First-principles data

With r2SCAN, we obtain for LaCoPoO6 (#149) (biaxial ε∥ = +4.5%, (0001) plane) (remark: without LO-TO splitting) a top zone-centre optical mode of 634 cm⁻¹.
With PBEsol, we obtain for MnSiAl (#131) (remark: without LO-TO splitting) a top zone-centre optical mode of 459 cm⁻¹.
Calculations on ordered Sn0.6Ge0.4S2 (#164) (biaxial ε∥ = -2.4%, (0001) plane) with r2SCAN+rVV10 (remark: without LO-TO splitting) yield a top zone-centre optical mode of 400 cm⁻¹.
Calculations on Ru2Rh (#187) with PBEsol (remark: without LO-TO splitting) yield a top zone-centre optical mode of 270 cm⁻¹.
As measured, CuAlS2 (I-42d) has a highest zone-centre phonon of 446 cm⁻¹ (single crystal, 300 K, Raman scattering). Calculations on CuAlS2 (#5) with PBEsol (remark: without LO-TO splitting) yield a top zone-centre optical mode of 466 cm⁻¹.
With PBEsol, we obtain for K2HfTeO6 (#225) (-1.2% [001] uniaxial strain) (remark: without LO-TO splitting) a top zone-centre optical mode of 843 cm⁻¹.
Calculations on Ti2Bi (#139) (ε_biax = +3% in the (100) plane, all other strains zero) with PBEsol (remark: without LO-TO splitting) yield a top zone-centre optical mode of 257 cm⁻¹.
With SevenNet-l3i5 (machine-learned potential), we obtain for KNa2AuS2 (#58) (remark: doubtful: it relaxed to a cell whose proportions differ from the given one's by over 8%; without LO-TO splitting) a top zone-centre optical mode of 366 cm⁻¹.